Computed values

Task: estimate the DFT-PBEsol result for Li2MnCl4 in Cmmm.
Answer: volume 19.1 Å³/atom

Q: What does DFT-PBE give for In2O (indium suboxide) in Pn-3m?
A: The mean distance to the nearest neighbour is 2.217 Å, the lattice constant a is 5.120 Å and the mean distance from the In site to its 2 nearest neighbours is 2.217 Å.

Task: estimate the PET-OMAD-S (machine-learned potential) result for Pb2TeS in P4/mmm.
Answer: volume 30.0 Å³/atom

Q: What does SevenNet-l3i5 (machine-learned potential) give for W2IrNi in Pmmm (remark: doubtful: it relaxed to a cell whose proportions differ from the given one's by over 8%)?
A: The bulk modulus is 319 GPa.

Q: What does DFT-PBEsol give for Fe2CoPt3Ni2 in Pmm2 (biaxial ε_∥ = +1%, (001) plane)?
A: The largest spin moment on one atom is 3.016 μB and the mean in-plane stress, positive in tension is 3.207 GPa.

Task: estimate the PET-MAD-S 1.6 (machine-learned potential) result for InScN2 in I-42d (remark: without LO-TO splitting).
Answer: top optical phonon 597 cm-1

Q: What does SevenNet-0 (machine-learned potential) give for Hf3ZrN4 in Cmmm?
A: The bulk modulus is 275 GPa.

Task: estimate the DFT-PBEsol result for Sb2RuFeO6 in R3.
Answer: volume 12.1 Å³/atom

Task: estimate the DFT-PBEsol result for InAg7S4 in C2/m.
Answer: hole mass (harmonic mean over directions) 0.638 m_e

Q: What does DFT (LDA) give for GaAlSb2 in P3m1 (biaxial ε_∥ = -1.5%, (11-20) plane) (remark: without LO-TO splitting)?
A: The top optical phonon is 334 cm-1.

Q: What does DFT-PBE give for In5PAs2Sb2 in R3m (biaxial ε_∥ = -3%, (0001) plane) (remark: doubtful: the average over energy may be far from the value at the Fermi level itself, and can even change the other way)?
A: The density of states within about 0.2 eV of the Fermi level is 0.054 states/eV per atom.

Q: What does DFT-r2SCAN give for scheelite-type KO4I (fixed KO4Br cell)?
A: The computed band gap is 2.59 eV.

Q: What does DFT-PBE give for Sb3As in R-3m (remark: without LO-TO splitting)?
A: The top optical phonon is 177 cm-1.

Task: estimate the DFT-r2SCAN result for Y2Ga3N5 in I4/mmm.
Answer: lowest optical phonon at the zone centre (negative if imaginary) -304.6 cm⁻¹

Task: estimate the HSE06@PBE result for KO3Br in R3m (-3% equibiaxial strain in (0001), other strain components zero).
Answer: computed band gap 5.05 eV

Task: estimate the PET-OMAD-S (machine-learned potential) result for PtB (platinum monoboride) in P6_3/mmc.
Answer: volume 10.9 Å³/atom
When it is measured, the volume is 9.91 Å³/atom (diffraction).

Q: What does DFT-PBE give for 2H-germanium (+1% strain applied along the [11-20] axis)?
A: The mean transverse strain is -0.175 %.

Task: estimate the PBE+D3(BJ) result for chalcopyrite CuInSe2 in I-42d (+1% uniaxial strain along [001]).
Answer: volume 24.8 Å³/atom
In the lab, unstrained CuInSe2 (I-42d) shows a volume of 24.26 Å³/atom (diffraction).

Q: What does DFT-PBE give for LaB2 in P6/mmm (+3% biaxial strain in the (11-20) plane, other dimensions held) (remark: without LO-TO splitting)?
A: The top optical phonon is 559 cm-1.

Task: estimate the DFT-HSE06 result for Mg5Se4Te in I-4m2.
Answer: computed band gap 2.73 eV

Task: estimate the MACE-MPA-0 (machine-learned potential) result for wurtzite SiGe in P6_3mc (-2.4% strain applied along the [0001] axis).
Answer: energy relative to the unstrained cell 6.362 meV/atom and uniaxial stress, positive in tension -3.885 GPa

Q: What does DFT-PBEsol give for Ti2NbCAs2 in P3m1?
A: The energy of formation is -0.73 eV/atom.

Task: estimate the DFT-PBE result for Mg2ZnO3 in I4/mmm (biaxial ε_∥ = +1.5%, (001) plane).
Answer: energy relative to the unstrained cell 2.971 meV/atom and mean in-plane stress, positive in tension 3.628 GPa

Task: estimate the PET-OMat-S (machine-learned potential) result for RuNiGe2 in Pmc21 (+1.2% biaxial strain in the (001) plane).
Answer: volume 14.5 Å³/atom

Task: estimate the DFT-PBEsol result for Cu2GaScO4 in P-3m1.
Answer: mean electron mass 0.47 m_e

Q: What does MACE-MPA-0 (machine-learned potential) give for Hf2GeSiO8 in I-4 (biaxial ε_∥ = +1.5%, (110) plane)?
A: The volume is 10.4 Å³/atom.

Task: estimate the DFT-r2SCAN result for SrZrSi2 in Amm2.
Answer: density of states at the Fermi level 0.466 states/eV per atom and mean Fermi velocity 4.303 10⁵ m/s

Task: estimate the DFT-PBE result for TiS in Fm-3m.
Answer: density of states within about 0.2 eV of the Fermi level 1.043 states/eV per atom, mean Fermi velocity 5.262 10⁵ m/s and energy relative to the R-3m structure 135.5 meV/atom

Q: What does DFT-r2SCAN give for Na3SbO4 (sodium orthoantimonate) in P-43n (biaxial ε_∥ = +1%, (111) plane)?
A: The hole mass (harmonic mean over directions) is 3.179 m_e.

Task: estimate the PW91 result for TaNb2CN2 in P-6m2 (biaxial ε_∥ = +3%, (0001) plane).
Answer: density of states within about 0.2 eV of the Fermi level 0.428 states/eV per atom

Task: estimate the SevenNet-0+D3(BJ) (machine-learned potential) result for Hf3ZrS8 in P-42m.
Answer: energy of formation -1.55 eV/atom

Q: What does DFT-PBEsol give for TaNbCo4 in P-6m2 (spins alternating (11-20) planes)?
A: The volume is 12.2 Å³/atom.